- GaBSb₂ (space group P3m1, no. 156): PET-OMat-S (machine-learned potential) formation energy per atom 0.30 eV per atom
- Ba₂ZrNbO₆ (space group P4/mmm, no. 123), initial space group P4/mmm: r²SCAN mean atomic volume 14.3 A^3/atom
- ordered CoGe₀.₅Si₀.₅ (space group Pmma, no. 51): PBE density ρ 7.439 g/cc, average nearest-neighbour interatomic distance 2.387 Å, lattice constant a 4.467 Å, cell length b 4.466 Å, lattice parameter c 4.892 Å, Co-site bond length averaged over the 6 nearest neighbours 2.408 Å
- MnGeS₂ (space group C2/m, no. 12), -0.5% (001) biaxial strain: LDA (VWN)+U net spin moment 0.00 μB/atom
- La₂ScAlO₆ (space group C2/m, no. 12), +1.5% (100) biaxial strain: LDA m_e* 0.86 mₑ
- Ga₂AlSbAs₂ (space group Imm2, no. 44): PET-OMat-S (machine-learned potential) lowest optical phonon frequency at Γ (imaginary shown as negative) 61.06 cm-1
- VSnS₄, isolated sheet, cell parameters taken from VSnSe₄: PBEsol density of states N(E) averaged over approximately E_F ± 0.2 eV 0.484 states/eV per atom
- Al2NP (space group P3m1): PET-OMat-S (machine-learned potential) (remark: without LO-TO splitting) ω_max(Γ) 737 cm-1
- CdZnSn₂O₆ (space group R3, no. 146), -1.6% (0001) biaxial strain: PBE lattice constant a 5.390 Å, lattice parameter c 14.93 Å, density ρ 6.781 g/cc, average nearest-neighbour interatomic distance 2.075 Å, shortest center-to-vertex distance in the Zn coordination polyhedron 2.065 Å, maximum first-shell Zn–neighbour separation r_max 2.065 Å
- Pb2HfTiO6 (space group Fm-3m): SevenNet-l3i5 (machine-learned potential) mean atomic volume 13.4 A^3/atom
- Rb2KFeF6 (space group Fm-3m): CHGNet 0.3.0 (machine-learned potential) mean atomic volume 18.4 A^3/atom [experiment: volume 17.44 Å³/atom (293 K, diffraction)]
- NbW2MoS8 (space group P3m1), -1.5% biaxial strain in the (0001) plane, other dimensions held: r2SCAN+D3(BJ) average nearest-neighbour interatomic distance 2.408 Å, shortest center-to-vertex distance in the W coordination polyhedron 2.402 Å, maximum first-shell W–neighbour separation r_max 2.402 Å